Simulation summary

Q: What does rVV10 give for coronene in P2₁/c (P = 3 GPa) (remark: without LO-TO splitting)?
A: The top zone-centre optical mode is 3180 cm⁻¹.

Task: estimate the r²SCAN result for Cu2BiMnSe4 in I-42m.
Answer: near-Fermi-level density of states (DOS, window half-width ≈ 0.2 eV) 0.337 states/eV per atom, spin polarization ratio near the Fermi energy 74.57 % and maximum site-projected spin moment 4.203 Bohr magnetons

Q: What does r²SCAN give for Al₈Ga₄PtNiY₂ in I4/mmm?
A: The E_f is -0.63 eV per atom.

Q: What does EV93 give for Ir₆CrNb in P4/mmm?
A: The magnetic moment per atom is 0.18 μ_B/atom.

Task: estimate the WC result for ordered Mg₀.₂Hg₀.₈S₀.₄Se₀.₆ in Imm2.
Answer: calculated VBM–CBM gap 0.00 eV

Task: estimate the HSE06 result for PbCoRhTi in F4̄3m (remark: not the ground state).
Answer: lowest q = 0 optical phonon frequency ν_opt (minus sign if imaginary) 164.3 cm⁻¹

Task: estimate the PBEsol result for Co₇Mn in Im3̄m.
Answer: lowest q = 0 optical phonon frequency ν_opt (minus sign if imaginary) -64.83 cm⁻¹

Task: estimate the LDA result for LiNbO3-type ZnGeO3 in R3c.
Answer: mean atomic volume 9.4 Å³/atom

Task: estimate the r2SCAN+D3(BJ) result for Re2S3Se in R3m.
Answer: mean atomic volume 18.8 Å³/atom

Q: What does LDA give for CAsF5N2OS2 in P21/c?
A: The calculated VBM–CBM gap is 2.95 eV.

Task: estimate the PBEsol result for AlCoMn₂ in F4̄3m ((110)-plane biaxial strain: +1.5%) (remark: doubtful).
Answer: magnetic moment per atom 0.50 μ_B/atom
Experiment gives unstrained AlCoMn2 (inverse Heusler, F-43m) a saturation moment per atom of 0.5 μB.

Q: What does PBEsol give for MoV₂CrO₆ in R3 ((0001)-plane biaxial strain: -2.4%)?
A: The mean atomic volume is 9.3 Å³/atom.

Q: What does HSE06+D3(BJ) give for C₃H₅Cl₅NNb in Pna2₁?
A: The mean atomic volume is 17.1 Å³/atom.
Experiment gives it a volume of 18.20 Å³/atom (293 K, diffraction).

Task: estimate the PBEsol result for CrTi₄CN₄ in I4mm.
Answer: mean atomic volume 9.3 Å³/atom

Q: What does r²SCAN give for Ir₅Ag₄ in I4/mmm?
A: The near-Fermi-level density of states (DOS, window half-width ≈ 0.2 eV) is 0.679 states/eV per atom.

Task: estimate the PBEsol result for molybdenum diphosphide in Pa3̄.
Answer: near-Fermi-level density of states (DOS, window half-width ≈ 0.4 eV) 0.929 states/eV per atom, spin polarization ratio near the Fermi energy 26.64 %, maximum site-projected spin moment 1.454 Bohr magnetons and energy per atom referenced to the C2/m structure 839.6 meV/atom